Calculated properties

Calculations on In2Si2O7 [C2/m] with r²SCAN yield a V/N of 12.0 Å³ per atom. When In2Si2O7 (C2/m) is measured, the volume is 11.89 Å³/atom (300 K, diffraction).
Calculations on Sc2S2Se [Immm] (+2% uniaxial strain along [001]) with DFT-LDA yield a V/N of 21.6 Å³ per atom.
Calculations on Sr₂MgAu [R3m] with GGA-PBEsol yield a V/N of 35.9 Å³ per atom.
With HSE, we obtain for LaMn₂Ge₂N [Cmmm] (ε_biax = +2% in the (001) plane) a V/N of 17.4 Å³ per atom.
With r2SCAN+SOC, we obtain for ScZrSnN [P3̄m1] a V/N of 17.1 Å³ per atom.
With HISS, we obtain for MoAs [P6̄m2] a V/N of 15.5 Å³ per atom.
Calculations on Ni₂AuSn [Fm3̄m] with GGA-PBEsol yield a V/N of 14.2 Å³ per atom.
Calculations on YHfAs [P4/nmm] with r2SCAN-L yield a V/N of 21.9 Å³ per atom.
Calculations on Rb₂ZnGeTe₄ [I4̄2m] with TM yield a V/N of 32.8 Å³ per atom.
Calculations on ZnIn₂S₂Se₂ [P1] (8 GPa) with PBEsol+D3 yield a V/N of 21.1 Å³ per atom.
With PET-OMat-S (machine-learned potential), we obtain for PtAl₄Si [P4/mmm] a V/N of 17.7 Å³ per atom.
With HSE, we obtain for CsGeTeS₂ [P1] a V/N of 37.1 Å³ per atom.